Computed values

Compound	Space group	Case	Method	Remark	Result	observed
TeSO4	Cc, no. 9	-	G0W0@r²SCAN (with r²SCAN's spin-orbit coupling added)	-	computed E_g^dir (G0W0+SOC) 5.35 eV; computed G₀W₀+SOC gap difference E_g(direct) − E_g(fundamental) 0.34 eV	-
NaNi6Ge4	P-6m2	-	DFT-r2SCAN	-	V/N 13.2 Å^3/atom	-
ZrNiCd	Cmcm, no. 63	-	DFT-r2SCAN	-	volumetric mass density 8.11 g/cm^3; E_compound − E_competing phases -18 meV/atom; energy of cohesion 4.17 eV atom⁻¹; Fermi-level density of states 0.39 per eV per atom	-
Ca3UO6	P21/c	-	DFT-r2SCAN	-	V/N 14.1 Å^3/atom	Ca3UO6 (P21): volume 14.16 Å³/atom (diffraction)
Cd3GaSbTe3	R3m, no. 160	-	r²SCAN+rVV10	-	volumetric mass density 5.71 g/cm^3; E_compound − E_competing phases 73 meV/atom; energy of cohesion 2.53 eV atom⁻¹	-
Sr8Y3Cu8GaNb4O32	Imm2, no. 44	-	DFT-r2SCAN	-	volumetric mass density 5.88 g/cm^3; E_compound − E_competing phases 34 meV/atom; energy of cohesion 5.70 eV atom⁻¹	-
RuGe2	C2/m, no. 12	-	RPBE	on (20−1)	areal double-layer capacitance C_dl from DFT-RPBE 14.9 μF/cm²; potential of zero charge (RPBE) -0.12 V	-
Cd2MnTeO6	P21/c, no. 14	-	DFT-HSE06	-	maximum on-site magnetic moment 4.21 Bohr magnetons; volume magnetization μ_0M 0.00 T; energy change from FM to the most stable non-FM ordering -10 meV per magnetic atom	-
inverse spinel NiFe2O4(0 0 1) slab	Imma, no. 74	-	r²SCAN+U+rVV10	may be polar	surface energy per unit area 1.78 J/m²	-
Rh4Al13(2 0 -1) slab	C2/m, no. 12	-	DFT-r2SCAN	-	surface energy per unit area 1.37 J/m²	-
Ru5Si3(1 1 0) slab	Pbam, no. 55	-	DFT-r2SCAN	-	surface energy per unit area 2.34 J/m²	-
MnFe3O5	Cmcm, no. 63	-	r²SCAN+U	-	bulk elastic modulus 183 GPa	-
SrMg8Hg3Se12(4 -1 1) slab	P1, no. 1	-	DFT-r2SCAN	-	surface energy per unit area 0.42 J/m²	-
Ca2Pd2Pb	Immm, no. 71	spin polarisation off	DFT-r2SCAN	-	V/N 23.5 Å^3/atom	-
NiP	Pbca, no. 61	-	DFT-r2SCAN	-	formation energy per atom -0.47 eV atom⁻¹	-
SmCu6In6(1 0 0) slab	Immm, no. 71	-	DFT-r2SCAN	-	surface energy per unit area 1.03 J/m²	-